Relaxed structures from a DFT study of Ag on Hf's site in HfO2 (P42/nmc)

They can include metastable forms and reference structures, such as a clean host or a free molecule. Learned potentials proposed many of the starting structures, and made any amorphous part.

A periodic cell (AgHf19O40, charge -2, atomic moments summing to 0.9 μB), relaxed in r2SCAN with forces of up to 0.23 eV/Å left:
60
Lattice="3.5764 7.1528 -5.2019 3.5764 7.1528 5.2019 7.1528 -3.5764 -5.2019" pbc="T T T"
O 9.912 2.681 -8.066
O 8.149 4.524 -7.478
Hf 6.365 4.473 -6.46
Hf 9.969 4.484 -6.5
O 6.368 2.636 -5.583
O 9.601 2.717 -5.554
O 6.232 6.317 -5.47
O 9.756 6.28 -5.528
O 13.399 9.715 -5.461
O 8.013 8.077 -5.037
O 8.055 0.836 -4.872
O 4.626 4.436 -4.902
O 7.933 4.515 -4.845
O 11.287 8.127 -4.828
Hf 8.148 -0.931 -3.858
Hf 4.382 2.69 -3.881
Hf 8.054 2.692 -3.918
Hf 4.546 6.233 -3.912
Hf 11.591 6.303 -3.946
Hf 8.076 6.351 -3.949
Hf 8.125 9.83 -3.944
Hf 11.722 9.852 -3.846
O 6.22 2.628 -2.972
O 9.9 10.049 -2.958
O 6.323 -0.876 -2.915
O 2.609 2.579 -2.853
O 9.851 2.615 -2.929
O 6.318 6.041 -2.932
O 9.83 6.089 -2.889
O 6.352 10.041 -2.936
O 8.256 8.086 -2.566
O 4.488 0.905 -2.39
O 8.057 0.919 -2.254
O 4.403 4.386 -2.303
O 11.608 8.034 -2.319
O 4.577 8.057 -2.33
O 8.161 11.751 -2.286
O 8.057 4.247 -2.237
Hf 2.73 0.882 -1.355
Hf 6.246 4.508 -1.382
Hf 6.348 11.619 -1.421
Hf 6.262 0.954 -1.327
Hf 9.84 4.399 -1.264
Hf 9.816 8.004 -1.312
Hf 2.643 4.466 -1.194
Ag 6.34 8.063 -1.137
O 6.066 2.77 -0.363
O 2.581 2.618 -0.288
O 9.754 6.247 -0.334
O 6.222 6.071 -0.124
O 6.142 10.081 -0.122
O 8.068 8.072 0.238
O 0.759 0.871 0.345
O 8.162 4.423 0.325
O 4.217 4.511 0.33
O 4.233 8.03 0.395
Hf 8.116 6.231 1.283
Hf 4.569 6.255 1.383
O 6.368 6.29 2.36
O 4.481 7.872 2.97

A periodic cell (AgHf19O40, charge -2, atomic moments summing to 0.9 μB), relaxed in r2SCAN with forces of up to 0.23 eV/Å left:
60
Lattice="3.5764 7.1528 -5.2019 3.5764 7.1528 5.2019 7.1528 -3.5764 -5.2019" pbc="T T T"
O 9.788 2.567 -8.128
O 8.135 4.664 -7.44
Hf 6.319 4.467 -6.476
Hf 9.873 4.483 -6.421
O 9.611 2.673 -5.566
O 6.284 2.672 -5.549
O 9.751 6.327 -5.5
O 13.465 9.733 -5.527
O 6.27 6.242 -5.413
O 7.98 0.878 -4.874
O 4.489 4.406 -4.888
O 11.622 7.969 -4.939
O 7.943 8.119 -4.95
O 7.992 4.509 -4.831
Hf 8.043 -0.993 -3.984
Hf 11.641 9.736 -3.957
Hf 4.434 2.581 -3.945
Hf 8.056 2.675 -3.885
Hf 4.443 6.19 -3.884
Hf 11.598 6.182 -3.891
Hf 8.055 6.347 -3.922
Hf 8.092 9.867 -3.857
O 9.879 2.796 -2.958
O 6.241 10.073 -2.995
O 9.915 10.171 -2.974
O 6.299 -0.641 -2.931
O 6.2 2.674 -2.93
O 2.659 2.818 -2.946
O 9.8 6.103 -2.901
O 6.284 6.237 -2.839
O 4.283 8.085 -2.477
O 8.293 8.165 -2.479
O 4.406 0.996 -2.312
O 4.459 4.552 -2.267
O 11.504 8.06 -2.342
O 8.069 11.703 -2.274
O 8.082 1.129 -2.249
O 8.001 4.362 -2.22
Ag 6.275 7.966 -1.464
Hf 6.254 0.934 -1.407
Hf 9.838 4.364 -1.343
Hf 2.611 4.466 -1.337
Hf 6.215 4.489 -1.289
Hf 6.273 11.489 -1.303
Hf 2.67 0.846 -1.246
Hf 9.83 7.957 -1.179
O 2.507 2.672 -0.37
O 6.247 2.697 -0.282
O 9.962 6.145 -0.315
O 6.269 9.729 -0.272
O 6.298 6.051 -0.035
O 0.925 0.784 0.241
O 4.301 4.475 0.289
O 4.252 7.987 0.331
O 8.252 7.953 0.335
O 8.26 4.405 0.357
Hf 4.563 6.23 1.348
Hf 8.042 6.18 1.343
O 6.289 6.292 2.436
O 4.529 8.075 2.869

A periodic cell (AgHf19O40, charge -4, atomic moments summing to 0.7 μB), relaxed in r2SCAN with forces of up to 0.17 eV/Å left:
60
Lattice="3.5764 7.1528 -5.2019 3.5764 7.1528 5.2019 7.1528 -3.5764 -5.2019" pbc="T T T"
O 9.806 2.397 -8.182
O 8.151 4.509 -7.5
Hf 9.885 4.543 -6.474
Hf 6.343 4.451 -6.437
O 6.552 2.613 -5.632
O 9.552 2.745 -5.633
O 9.642 6.335 -5.569
O 13.514 9.695 -5.522
O 6.328 6.299 -5.442
O 8.021 8.169 -5.012
O 4.73 4.364 -4.864
O 8.15 0.825 -4.811
O 7.955 4.531 -4.813
O 11.332 8.059 -4.844
Hf 8.033 -1.052 -3.981
Hf 8.059 6.409 -3.979
Hf 8.048 2.676 -3.918
Hf 4.484 6.168 -3.894
Hf 11.662 6.234 -3.851
Hf 11.621 9.834 -3.902
Hf 8.029 9.921 -3.893
Hf 4.306 2.587 -3.85
O 6.179 2.613 -2.98
O 9.916 2.746 -2.981
O 9.862 10.105 -2.977
O 6.316 -0.674 -2.926
O 9.78 6.033 -2.928
O 6.309 6.07 -2.919
O 6.207 10.013 -2.917
O 2.626 2.777 -2.7
O 4.257 7.976 -2.552
O 8.256 8.108 -2.553
O 4.417 0.915 -2.345
O 4.437 4.45 -2.261
O 11.52 7.998 -2.298
O 8.08 11.633 -2.258
O 8.075 1.155 -2.198
O 8.023 4.205 -2.199
Hf 6.228 4.534 -1.374
Hf 6.29 11.549 -1.372
Hf 2.682 0.89 -1.273
Hf 6.263 1.001 -1.338
Hf 9.837 4.359 -1.336
Ag 6.257 8.041 -1.272
Hf 9.785 7.97 -1.274
Hf 2.596 4.481 -1.234
O 10.042 6.179 -0.373
O 6.172 2.814 -0.319
O 2.627 2.632 -0.238
O 6.325 6.019 -0.029
O 6.2 10.064 -0.028
O 0.931 0.765 0.191
O 4.217 4.569 0.335
O 8.348 8.028 0.304
O 4.175 8.058 0.304
O 8.353 4.451 0.361
Hf 8.011 6.277 1.35
Hf 4.636 6.343 1.352
O 6.316 6.152 2.501
O 4.527 8.017 2.856
